First-principles data

Task: estimate the GFN1-xTB (tight binding) result for ordered W0.25Mo0.75S2 (#25) (-1.5% biaxial strain in the (010) plane) (remark: doubtful: it relaxed to a cell whose proportions differ from the given one's by over 8%).
Answer: theoretical direct gap Eg,dir 1.436 eV

Task: estimate the HSE03 result for ScGe2SbTe5 (#156) (+1.5% biaxial strain in the (0001) plane, other dimensions held).
Answer: theoretical direct gap Eg,dir 0.647 eV

Q: What does GGA-PBE give for Hf2SiN4 (R3m) (remark: doubtful: the gap is so narrow that the bands may be crossed or inverted)?
A: The theoretical direct gap Eg,dir is 0.243 eV.

Measurements on ZnSnO3 (R-3) find an optical gap of 3.7 eV (at an unstated temperature, by optical absorption).
Task: estimate the GGA-PBE result for ilmenite-type zinc tin trioxide.
Answer: theoretical direct gap Eg,dir 1.363 eV

Q: What does GGA-PBEsol give for Mg2Zn5O7 (R3m) (+1% biaxial strain in the (10-10) plane)?
A: The theoretical direct gap Eg,dir is 0.883 eV.

Task: estimate the GGA-PBE result for LaSi2TaO8 (#119) (at 2.5 GPa).
Answer: theoretical direct gap Eg,dir 3.148 eV

Task: estimate the PBE0@PBE result for Bi2GaInO6 (P-6m2).
Answer: theoretical direct gap Eg,dir 3.828 eV

Task: estimate the GGA-PBE result for KScCd2F8 (Cm).
Answer: theoretical direct gap Eg,dir 3.621 eV

Q: What does SCAN give for ordered Hf0.25Ti0.75O2 (#6)?
A: The theoretical direct gap Eg,dir is 3.651 eV.

Experimentally, unstrained Na2PdC2 (P-3m1) has a smallest direct gap of 2.09 eV (powder, diffuse reflectance).
Q: What does GGA-PBEsol give for Na2PdC2 (#164) (+1.2% biaxial strain in the (0001) plane)?
A: The theoretical direct gap Eg,dir is 0.773 eV.

Task: estimate the GLLB-SC result for ordered Ti0.5Zr0.5S2 (#156) (+0.75% uniaxial strain along [11-20]).
Answer: theoretical direct gap Eg,dir 1.064 eV

In the lab, BaS (NaCl type, Fm-3m) at ambient pressure shows a smallest direct gap of 3.94 eV (single crystal, 2 K, direct gap at X point).
Task: estimate the PBEsol0 result for rock-salt barium monosulfide (at 1.5 GPa).
Answer: theoretical direct gap Eg,dir 3.995 eV

Measurements on In0.5Ga1.5O3 (alloy, monoclinic beta-Ga2O3 type (dominant), C2/m) find a band gap of 4.55 eV (film).
Q: What does GGA-PBE give for ordered In0.5Ga1.5O3 (#146) (on the lattice of InAl3O6)?
A: The theoretical direct gap Eg,dir is 3.205 eV.

Q: What does PBE+D3 give for Mg3Zn5S4Se4 (#6) (-0.75% uniaxial strain along [010])?
A: The theoretical direct gap Eg,dir is 1.850 eV.

Q: What does GW (G0W0 from PBE) give for CdZn3SSe3 (R3m)?
A: The theoretical direct gap Eg,dir is 2.178 eV.

Q: What does GGA-PBEsol give for MgSO4 (anhydrous magnesium sulfate) (#63) (+2.4% uniaxial strain along [010])?
A: The theoretical direct gap Eg,dir is 5.604 eV.

Task: estimate the GGA-PBEsol result for SnGe3O8 (C2/m).
Answer: theoretical direct gap Eg,dir 0.813 eV

Task: estimate the GW (G0W0 from PBE) result for Ge4SSeTe2 (Pm).
Answer: theoretical direct gap Eg,dir 0.996 eV

Measurements on SrTiO3 (Pm-3m) find a smallest direct gap of 3.77 eV (cubic perovskite, single crystal, 300 K, spectroscopic ellipsometry).
Task: estimate the GW (G0W0 from LDA) result for cubic SrTiO3 (Pm-3m).
Answer: theoretical direct gap Eg,dir 3.769 eV

Task: estimate the HSE06 result for SnGe2Te3 (#71).
Answer: theoretical direct gap Eg,dir 0.179 eV

When unstrained MgO (magnesia, Fm-3m) is measured, the band gap is 7.8 eV.
Q: What does PBE+D3 give for B4 magnesium monoxide (+4.5% shear strain between [11-20] and [1-100])?
A: The theoretical direct gap Eg,dir is 3.511 eV.

Q: What does GGA-PBEsol give for BaCaZr2O6 (#121) (on the lattice of BaSrZr2O6)?
A: The theoretical direct gap Eg,dir is 3.513 eV.

Experiment gives ZrSe2 (P-3m1) a smallest direct gap of 1.61 eV.
Q: What does GGA-PBE give for ZrSe2 (zirconium(IV) selenide) (#137)?
A: The theoretical direct gap Eg,dir is 0.509 eV.

Q: What does PBE0@PBE give for Ba2YTaS6 (#225) (at 4 GPa)?
A: The theoretical direct gap Eg,dir is 1.960 eV.